First-principles data

When Mg$_{3}$ZnO$_{4}$ (space group Pm-3m, cubic) (at 15 GPa) is calculated with HSE06+BSE, the refractive index at 589 nm including excitonic effects is 1.830.
When FeRuPt$_{4}$ (space group Cmmm, orthorhombic) is calculated with SevenNet-l3i5 (machine-learned potential), the volume is 14.8 Å3/atom.
When Co4FeRu3 (space group Im-3m) is calculated with hybrid DFT (HSE06), the heat of formation is -0.23 eV/atom.
We ran RPA@r²SCAN on wurtzite BN and found that its ΔE relative to P63/mmc is 9.75 meV/atom.
When In$_{2}$BiSbSe$_{4}$ (space group P2/m, monoclinic) is calculated with DFT-PBEsol, the bulk modulus B is 45 GPa.
We ran HSE06+BSE on monoclinic Ba$_{2}$BiTaO$_{6}$ and found that its refractive index at 589 nm including excitonic effects is 2.455.
We ran DFT (r2SCAN) on Y$_{2}$CrN (space group R-3m, rhombohedral) (under biaxial strain of +1.5% in the (0001) plane) and found that its total magnetic moment per atom is 0.76 Bohr magnetons per atom.
When Hf$_{4}$CF$_{3}$ (space group Pm-3m, cubic) is calculated with DFT-PBEsol, the softest optical mode frequency at q = 0 (negative if unstable) is -239.9 cm⁻¹.
We ran rev-vdW-DF2 on CuRh$_{2}$Al$_{4}$ (space group Cmmm, orthorhombic) and found that its density of states within about 0.2 eV of the Fermi energy is 0.385 states/eV per atom.
We ran r²SCAN+SOC on Ti$_{3}$NbRu$_{4}$ (space group P4/mmm, tetragonal) and found that its density of states within about 0.2 eV of the Fermi energy is 0.431 states/eV per atom.
We ran DFT (r2SCAN) on PbSiGe$_{2}$ (space group C2/m, monoclinic) (uniaxial strain ε = +2% along [010]) and found that its distance from silicon to the furthest atom in its first coordination sphere is 2.689 Å and its average transverse strain is -0.497 %.
We ran MACE-MPA-0 (machine-learned potential) on In$_{2}$AlPSb$_{2}$ (space group I-4m2, tetragonal) (remark: without LO-TO splitting) and found that its highest Γ-point phonon frequency is 302 cm⁻¹.
We ran hybrid DFT (HSE06) on Pb4CGe3 (space group Amm2) and found that its softest optical mode frequency at q = 0 (negative if unstable) is 26.53 cm⁻¹.
We ran M11 on Mg$_{3}$GeN$_{3}$ (space group R-3, rhombohedral) and found that its computed direct band gap is 7.303 eV.
When CoPdCu$_{2}$In (space group P3m1, trigonal) (lattice parameters set to CoPdAu$_{2}$In values) is calculated with DFT (LDA), the density of states within about 0.2 eV of the Fermi energy is 1.487 states/eV per atom, the spin polarisation in the vicinity of the Fermi level is -73.03 % and the highest spin moment of any atom is 1.827 Bohr magnetons.
When AuCu$_{2}$Zn (space group I-4m2, tetragonal) is calculated with PET-OMat-S (machine-learned potential), the G$_{H}$ is 28.47 GPa, the polycrystalline Young's modulus (Hill) is 79.38 GPa, the C11 is 142.4 GPa, the C12 is 120.1 GPa, the C13 is 112.2 GPa and the C33 is 152.6 GPa.
We ran DFT (LDA) on SrNbNO$_{2}$ (space group P4mm, tetragonal) (lattice parameters set to BaNbNO$_{2}$ values) and found that its computed energy band gap is 1.40 eV. Experimentally, unstrained SrNbNO2 (alloy, I4/mcm) has a band gap of 1.9 eV (optical absorption edge).
We ran hybrid DFT (HSE06) on Hg$_{2}$Zn$_{3}$S$_{3}$Te$_{2}$ (space group R3m, rhombohedral) and found that its computed energy band gap is 0.00 eV.
We ran DFT (r2SCAN) on V$_{4}$CN$_{3}$ (space group Pmm2, orthorhombic) (lattice parameters set to Ta$_{4}$CN$_{3}$ values) (remark: doubtful) and found that its resistivity ρ at 300 K is 179.8 μΩ-cm.
When Ge3Si5 (space group R3m) (-1.6% uniaxial strain along [0001]) is calculated with HSE12s, the volume is 20.8 Å3/atom.
We ran DFT-PBEsol on HP-Bi2O3 (space group P31c) (+1.6% biaxial strain in the (10-10) plane) and found that its computed energy band gap is 1.54 eV. Measurements on unstrained Bi2O3 (α, monoclinic, P21/c) find a band gap of 2.85 eV.
When Ca$_{4}$Cd$_{2}$SbAsBi$_{2}$ (space group Cm, monoclinic) is calculated with hybrid DFT (HSE06), the computed direct band gap is 0.792 eV.
We ran optB88-vdW on LaRu$_{2}$SiAs (space group I4mm, tetragonal) (under biaxial strain of -1% in the (001) plane) and found that its density of states within about 0.2 eV of the Fermi energy is 0.463 states/eV per atom, its strain energy per atom is 3.329 meV/atom and its mean biaxial stress (tension positive) is -2.806 GPa.
When Ni4Al (space group I4/m) is calculated with DFT (LDA), the density of states within about 0.4 eV of the Fermi energy is 1.255 states/eV per atom.